First-principles data

According to DFT (PBEsol), PbMg4SeTe4 (space group R3m) has a formation energy of -0.73 eV per atom.
At the DFT (LDA) level, SiGe (space group P3m1) shows a shear modulus (Hill average) of 53.19 GPa, a Young's modulus (Hill average) of 132.2 GPa, an elastic constant C11 of 163.5 GPa, an elastic constant C12 of 57.01 GPa and an elastic constant C13 of 33.83 GPa.
According to TPSS, GaInN2 (space group R-3m) (remark: doubtful) has a hole mass (harmonic mean over directions) of 0.598 m_e.
According to DFT (PBEsol), ZrO2 (space group C2/m) (on the lattice of TiO2) (remark: doubtful: a control may not isolate what it is meant to, or may not be quite as described) has a hole mass (harmonic mean over directions) of 3.478 m_e.
According to MACE-MPA-0 (machine-learned potential), Ba2ZrHfO6 (space group Fm-3m) (in the unit cell of Ba2ZrTiO6) has a longitudinal speed of sound in a polycrystal of 6.800 km/s, a transverse speed of sound in a polycrystal of 3.793 km/s and an elastic Debye temperature of 519.0 K.
According to DFT (PBEsol), Zr2HfCN2 (space group I4/mmm) has a volume of 12.0 Å³ per atom.
At the DFT (r2SCAN) level, SrGe2Si2 (space group P-3m1) shows a density of states within about 0.2 eV of the Fermi level of 0.219 states/eV per atom, a shear modulus (Hill average) of 32.61 GPa, a Young's modulus (Hill average) of 80.95 GPa, an elastic constant C11 of 92.56 GPa, an elastic constant C12 of 43.87 GPa and an elastic constant C13 of 29.87 GPa.
At the DFT (PBE) level, HfTaN2 (space group R3m) (remark: doubtful: it includes the strain energy of another functional's geometry) shows a formation energy of -1.02 eV per atom.
According to MACE-MPA-0 (machine-learned potential), ZrTi3N4 (space group C2/m) ((010) biaxial strain, ε = +2%) has an energy relative to the unstrained cell of 10.69 meV/atom and a mean in-plane stress, positive in tension of 8.082 GPa.
At the SevenNet-l3i5 (machine-learned potential) level, HfGeO4 (space group P-42_1m) shows a volume of 11.2 Å³ per atom. Measurements on HfGeO4 (I41/a) find a volume of 10.34 Å³/atom (diffraction).
According to DFT (r2SCAN), CuCr2O3 (space group C2/m) has a largest spin moment on one atom of 3.531 μB.
At the PET-MAD-S 1.6 (machine-learned potential) level, MoTaN2 (space group P-6m2) shows a shear modulus (Hill average) of 136.3 GPa, a Young's modulus (Hill average) of 346.4 GPa, an elastic constant C11 of 431.1 GPa, an elastic constant C12 of 202.0 GPa, an elastic constant C13 of 130.6 GPa and an elastic constant C33 of 479.1 GPa.
According to DFT (PBE), HgSiN2 (space group P3m1) ((11-20) biaxial strain, ε = -2.4%) (remark: doubtful) has a density of states within about 0.2 eV of the Fermi level of 0.057 states/eV per atom and an energy relative to the unstrained cell of 12.32 meV/atom.
According to PET-OMat-S (machine-learned potential), LiAuPbN2 (space group P-4m2) has a formation energy of 0.70 eV per atom.
At the HSE06@PBE level, WSSe (space group P-6m2) shows a computed band gap of 1.30 eV. As measured, WSSe (P3m1) has an optical gap of 1.89 eV (film, 1 layer, 4 K, reflectance contrast and photoluminescence).
According to DFT (LDA), TiSiC2 (space group P3m1) (pressure: 3 GPa) has a mean electron effective mass of 0.89 electron masses.
According to PBE+D3(BJ), Mo4S3Se4Te (space group Cm) (+1.6% uniaxial strain parallel to [010]) has a hole mass (harmonic mean over directions) of 0.924 m_e, an energy relative to the unstrained cell of 2.561 meV/atom and a uniaxial stress, positive in tension of 2.720 GPa.
At the GFN1-xTB (tight binding) level, tetragonal AgI (remark: doubtful: it relaxed to a cell whose proportions differ from the given one's by over 8%; without LO-TO splitting) shows a highest zone-center phonon frequency of 136 cm⁻¹. Experimentally, AgI (P63mc) has a highest zone-centre phonon of 112 cm⁻¹ (nanostructure, Raman scattering).
According to MACE-MPA-0 (machine-learned potential), HgAl5 (space group P2/m) has a shear modulus (Hill average) of 10.37 GPa and a Young's modulus (Hill average) of 29.55 GPa.
According to DFT (LDA), WMoN (space group R3m) (in the unit cell of TaMoN) has a density of states within about 0.2 eV of the Fermi level of 0.569 states/eV per atom and a mean Fermi velocity of 4.020 10⁵ m/s.
At the DFT (PBE) level, Sr2TiTaSe6 (space group P4/mmm) shows a formation energy of -1.16 eV per atom.
According to DFT (PBE), PdMn (space group Pm-3m) (pressure: 10 GPa) has a net magnetic moment of 2.22 μB per atom.
According to PBEsol+D3(BJ), BiSbTe3 (space group Immm) has a density of states within about 0.2 eV of the Fermi level of 0.660 states/eV per atom.
At the DFT (LDA) level, Ge7Sn (space group Pmn2_1) shows a volume of 23.2 Å³ per atom.
According to HSE06@PBE, a sheet of In3Ga5Se8 (-1% biaxial strain in its plane) (remark: doubtful) has an electron affinity of 3.33 eV.
At the DFT (PBEsol) level, rock-salt SrTe (space group Fm-3m) (-3.6% biaxial strain in the (111) plane) shows a static dielectric constant of 11.2.
At the RPBE level, V2WMoS8 (space group P-6m2) ((0001) biaxial strain, ε = +0.75%) shows a net magnetic moment of 0.13 μB per atom.
According to DFT (PBE), Pb2GeSe3 (space group P-3m1) (remark: doubtful: it includes the strain energy of another functional's geometry) has a formation energy of -0.41 eV per atom.
At the PBE+D3 level, PbGeC2 (space group P-4m2) (+2% uniaxial strain along [110], other dimensions held) shows a computed smallest direct gap of 0.924 eV.
At the PBE+U level, Na4CuCoF8 (space group I4/mcm) shows a lattice constant a of 5.668 Å and a lattice constant c of 23.86 Å.
According to DFT (PBEsol), Sn2HfGeN4 (space group Cm) has a volume of 15.2 Å³ per atom.
According to DFT (r2SCAN), Na4CrO4 (space group P-1) has a net magnetic moment of 0.22 μB per atom.